{"formula": "Pb₃As₂O₈", "sg": "C2/m, #12", "measured": "Pb3As2O8 (phase not stated): formation enthalpy = -1780.2 kJ/mol (single crystal, 298.15 K)", "xc": "HSE06 hybrid DFT", "remark": "doubtful: it includes the strain energy of another functional's geometry", "ΔE_f [eV/atom]": -1.3}
{"formula": "CuAlSeTe", "sg": "R3m, #160", "xc": "PET-OMat-S (machine-learned potential)", "shear modulus (VRH average) [GPa]": 14.28, "E_Hill [GPa]": 39.25, "elastic constant C11 [GPa]": 75.89, "elastic constant C12 [GPa]": 52.44, "elastic constant C13 [GPa]": 32.85, "elastic constant C33 [GPa]": 82.47}
{"formula": "Mg₃Pt₂Al₄", "sg": "C2/m, #12", "xc": "SevenNet-0 (machine-learned potential)", "bulk modulus K [GPa]": 81}
{"formula": "alpha-BaCu₂Se₂", "case": "(001)-plane biaxial strain: +3%", "xc": "evGW@r2SCAN", "strong-absorption onset (α = 10 μm⁻¹) [eV]": 2.329, "optical reflectivity at a wavelength of 589 nm [%]": 28.32, "index of refraction n for 589 nm light": 3.234, "extinction coefficient at 589 nm": 0.344, "index of refraction n for 193 nm light": 2.422, "extinction coefficient at 193 nm": 1.738}
{"formula": "Ti₅VC₆", "sg": "C2/m, #12", "case": "in the unit cell of Hf₅VC₆", "xc": "DFT-LDA", "density of states within about 0.4 eV of the Fermi energy [states/eV per atom]": 0.332}
{"formula": "HfIr3", "sg": "Pm-3m", "xc": "r2SCAN meta-GGA", "calculated E_g [eV]": 0.0}
{"formula": "TaSiP", "sg": "P4/nmm, #129", "xc": "GAM", "lowest ω_opt(Γ) (< 0 if imaginary) [cm-1]": 81.52}
{"formula": "Pd₆BiAs", "sg": "R-3m, #166", "case": "+0.75% axial strain in the [0001] direction", "xc": "r2SCAN meta-GGA", "strain averaged over the two transverse directions [%]": -0.235}
{"formula": "BaLuTe2Br", "sg": "P4/mmm", "xc": "HSE06 hybrid DFT", "calculated E_g [eV]": 1.4}
{"formula": "WSi₇C₈", "sg": "P3m1, #156", "xc": "r2SCAN meta-GGA", "ΔE_f [eV/atom]": -0.2}
{"formula": "Ti₉Cd₃CN₂", "sg": "P-3m1, #164", "xc": "MACE-MPA-0 (machine-learned potential)", "elastic constant C44 [GPa]": 64.84, "Voigt-Reuss-Hill Poisson ratio ν_VRH": 0.277, "longitudinal sound speed in the polycrystalline material [km s⁻¹]": 6.076, "aggregate shear-wave velocity V_S [km s⁻¹]": 3.374, "Debye temperature from elastic constants [K]": 455.7}
{"formula": "Y₂Pt₂In", "sg": "P4/mbm, #127", "xc": "SevenNet-l3i5 (machine-learned potential)", "shear modulus (VRH average) [GPa]": 26.65, "E_Hill [GPa]": 73.10, "elastic constant C11 [GPa]": 122.1, "elastic constant C12 [GPa]": 85.50, "elastic constant C13 [GPa]": 79.16, "elastic constant C33 [GPa]": 122.4}
{"formula": "Sc4InN5", "sg": "I4/m", "xc": "MACE-MPA-0 (machine-learned potential)", "ΔE_f [eV/atom]": -1.5}
{"formula": "AgYF₄", "sg": "P4/mmm, #123", "xc": "vdW-DF-C09", "calculated E_g [eV]": 2.6}
{"formula": "Pb3ZrTi2O9", "sg": "P4/mmm", "case": "at 6 GPa", "xc": "DFT-LDA", "calculated E_g [eV]": 1.5}
{"formula": "Hf2TaSi2Ge", "sg": "Cmmm", "xc": "DFT-LDA", "remark": "doubtful: it includes the strain energy of another functional's geometry", "ΔE_f [eV/atom]": -0.4}
{"formula": "Au₄In₃Sn₃Sb₂", "sg": "R3m, #160", "xc": "PET-OMAD-S (machine-learned potential)", "elastic constant C11 [GPa]": 72.94, "elastic constant C12 [GPa]": 64.13, "elastic constant C13 [GPa]": 63.67, "elastic constant C33 [GPa]": 74.31, "elastic constant C44 [GPa]": 5.22}
{"formula": "Cs₂NaCoC₆N₆", "sg": "Fm-3m, #225", "case": "(001)-plane biaxial strain: +1.2%", "xc": "DFT (PBEsol)", "calculated E_g [eV]": 4.5}
{"formula": "C32H34N2O2S2", "sg": "P-1", "case": "at 4.5 GPa", "measured": "C32H34N2O2S2 (P-1) at ambient pressure: volume = 9.44 Å³/atom (173 K, diffraction)", "xc": "r2SCAN+D3(BJ)", "volume per atom [A^3/atom]": 7}
{"formula": "Lu₂SSe₂", "sg": "C2/m, #12", "case": "C2/m ordered phase", "xc": "PBEsol+D3(BJ)", "average electron effective mass [m₀]": 0.35}
{"formula": "Sc₄In₃N₇", "sg": "I4/mmm, #139", "case": "57% unlike-species pairs, I4/mmm ordering", "xc": "r2SCAN meta-GGA", "orientationally averaged effective hole mass (harmonic average) [m₀]": 0.556, "energy relative to the I4mm ordering [meV per atom]": 16.29}
{"formula": "TaNb₂W₄Mo", "sg": "R-3m, #166", "xc": "MACE-MPA-0 (machine-learned potential)", "bulk modulus K [GPa]": 299}
{"formula": "LuCo₂Ni", "sg": "P4/mmm, #123", "xc": "DFT (PBEsol)", "density of states within about 0.2 eV of the Fermi energy [states/eV per atom]": 1.150, "mean Fermi velocity ⟨v_F⟩ [10⁵ m/s]": 2.267, "spin polarization P close to the Fermi level [%]": -84.63, "largest single-site spin moment (m_max) [μ_B]": 1.271}
{"formula": "Cr₄SbP₇", "sg": "P1, #1", "case": "at a pressure of 10 GPa", "xc": "DFT (PBEsol)", "density of states within about 0.4 eV of the Fermi energy [states/eV per atom]": 0.387}